Simulation summary

With DFT-LDA, we obtain for Cu2 O1 [Fm-3m] an electronic DOS in a window of about ±0.2 eV centered on the Fermi energy of 1.247 states/eV per atom and an average band velocity magnitude at EF of 1.169 10⁵ m/s. Calculations on γ-Mg₂SiO₄ (-1.5% [111] uniaxial strain) with DFT (PBEsol) yield an average volume per atom of 9 Å^3/atom. In experiments on unstrained Mg2SiO4 (Fd-3m), the volume is 9.36 Å³/atom (diffraction).